First-principles data

| Crystal | Space group | Case | Theory | V/N [Å3/atom] | experimental value |
|---|---|---|---|---|---|
| VW | P21/m | - | DFT (r2SCAN) | 15 | - |
| AuGeP | R3m, rhombohedral | - | PET-OMAD-S (machine-learned potential) | 21 | - |
| ScAgS2 | C2 | - | PET-OMat-S+D3(BJ) (machine-learned potential) | 19 | - |
| YZnSi | I4$_{1}$md, tetragonal | - | DFT (r2SCAN) | 20 | - |
| HfTi$_{2}$InC | P4/mmm, tetragonal | - | hybrid DFT (HSE06) | 16 | - |
| Mo2O2BrCl7 | P1 | - | r2SCAN+D3(BJ) | 24 | - |
| HgTlAlSeTe$_{3}$ | P1, triclinic | - | rev-vdW-DF2 | 33 | - |
| MoN$_{2}$ | P$\bar{6}$m2, hexagonal | (0001) plane strained biaxially by +1.5% | DFT (LDA) | 9 | - |
| Cd3Ge3S2Se2Te2 | Cm | - | optB88-vdW | 24 | - |
| VCo$_{3}$S$_{4}$ | P$\bar{4}$3m, cubic | - | DFT-PBEsol | 16 | - |
| AsTeCl | C2/m | - | HSE06+D3(BJ) | 26 | - |
| LiAlO2 | I-42d | - | MS2 | 10 | LiAlO2 (P41212): volume = 10.52 Å³/atom (diffraction) |